r2SCAN+rVV10 run on YSc(OH)6 (R-3) finished: cell volume per atom = 9.3 Å³ per atom
r2SCAN+rVV10 run on α-NaN3 finished: calculated band-gap energy = 4.53 eV
r2SCAN run on NiGaSiH (I4/mmm) finished: E_f = 0.02 eV per atom
PBE run on Tl3Ag5Te4 (Pm) finished: calculated minimum direct band gap = 0.21 eV
r2SCAN run on LiPt6Be (R-3) finished: magnetic moment per atom = 0.00 μB/atom
r2SCAN run on NaCuMn3Se4 (Pmn21) finished: D_calc = 4.40 g cm⁻³, decomposition energy ΔEd (compound minus competing phases) = 12 meV atom⁻¹, E_coh per atom = 3.63 eV per atom
PBE run on CeNi6Al3 (P6/mmm) finished: E_f = -0.42 eV per atom
r2SCAN+U run on Be2MnO4 (C2/m) finished: D_calc = 3.90 g cm⁻³
PBE run on BaZr(BO3)2 (R-3) finished: cell volume per atom = 13.5 Å³ per atom; vs experimental value: BaZr(BO3)2 (R3c): volume 13.07 Å³/atom (diffraction)
r2SCAN run on Li5CuO3 (C2/m) finished: magnetic moment per atom = 0.00 μB/atom
r2SCAN run on FeSeS (Pca21) finished: E_f = -0.37 eV per atom
r2SCAN+rVV10 run on Cs2HgI4 (P21/m) finished: E_f = -1.20 eV per atom
r2SCAN run on KAgCaF6 (R-3) finished: E_f = -2.58 eV per atom
r2SCAN run on LiMnCrF6 (R3) finished: E_f = -3.02 eV per atom
r2SCAN+rVV10 run on sphalerite-type CdSe finished: E_f = -0.73 eV per atom; vs experimental value: CdSe (P63mc): formation enthalpy -136.1 kJ/mol (298 K)
r2SCAN run on WNiIr (Ama2) finished: magnetic moment per atom = 0.00 μB/atom